Simulation summary

compound & space group & functional & mean atomic volume [Å3/atom] & experiment \\
\hline
Sn$_{2}$RhNi & P$\bar{3}$m1, #164 & r2SCAN & 18.1 & - \\
Os$_{2}$Ca$_{2}$I & P6$_{3}$/mmc, #194 & r2SCAN+rVV10 & 26.3 & - \\
Zn$_{4}$PdTi$_{3}$ & Pmmn, #59 & r2SCAN & 15.0 & - \\
CrNiTl$_{2}$F$_{6}$ & I4/mmm, #139 & r2SCAN+U & 14.3 & - \\
Mg16IrAl12 & R3m & r2SCAN & 19.2 & - \\
ZnAuMg$_{2}$ & P2$_{1}$/m, #11 & r2SCAN & 18.0 & - \\
B2 IrY & - & r2SCAN & 19.9 & volume 19.65 Å³/atom (diffraction) \\
Cs2AgF8 & C2/m & r2SCAN & 19.7 & - \\
Na2Cr2PuS6 & C2/m & r2SCAN & 20.9 & - \\
VSeCl & C2/m, #12 & r2SCAN+rVV10 & 21.5 & - \\
lead nickel tungstate & Fm$\bar{3}$m, #225 & r2SCAN+U & 12.6 & - \\
Zn$_{2}$CoNb & F$\bar{4}$3m, #216 & r2SCAN & 13.6 & - \\
V4ZnC2As & P-6m2 & r2SCAN & 11.8 & - \\
VTlBr$_{4}$ & C2/m, #12 & r2SCAN+U+rVV10 & 29.6 & - \\
Al$_{3}$AgSr & I4mm, #107 & r2SCAN & 21.8 & - \\
TcCa$_{2}$NaH$_{6}$ & Fm$\bar{3}$m, #225 & r2SCAN & 10.8 & - \\
GaPtMnV & F$\bar{4}$3m, #216 & r2SCAN & 14.4 & - \\
Sn$_{2}$ScY$_{2}$ & P4/mbm, #127 & r2SCAN & 26.9 & - \\
AlZnSr & P$\bar{6}$m2, #187 & r2SCAN & 25.7 & - \\
Co$_{3}$NbTi$_{4}$ & Pmmm, #47 & r2SCAN & 14.2 & - \\
bis(thiourea) cadmium thiocyanate & P$\bar{1}$, #2 & r2SCAN+rVV10 & 12.6 & volume 13.10 Å³/atom (293 K, diffraction) \\
PuEuF$_{6}$ & R$\bar{3}$m, #166 & r2SCAN+U & 23.4 & - \\
Bi$_{2}$SnZr$_{6}$ & P$\bar{6}$2m, #189 & r2SCAN & 23.7 & - \\
Sr$_{3}$B$_{4}$H$_{12}$O$_{3}$ & Cmc2$_{1}$, #36 & r2SCAN & 11.1 & - \\
HfZrPt2Cu2In2 & P-4m2 & r2SCAN & 17.1 & - \\
Sc5CuAl4 & P4/mmm & r2SCAN & 18.9 & - \\
ordered CuBr$_{1.5}$Cl$_{0.5}$ & C2/m, #12 & r2SCAN+rVV10 & 23.9 & - \\
Zn$_{2}$IrLa$_{2}$ & C2/m, #12 & r2SCAN & 23.8 & - \\
CoScAs & P2$_{1}$/m, #11 & r2SCAN & 15.1 & - \\
YPt2Cu & P4/mmm & r2SCAN & 16.7 & - \\
Bi$_{3}$SbS$_{6}$ & Cmc2$_{1}$, #36 & r2SCAN+rVV10 & 26.2 & - \\
CePtSi2 & Cmcm & r2SCAN & 19.0 & volume 18.99 Å³/atom (diffraction) \\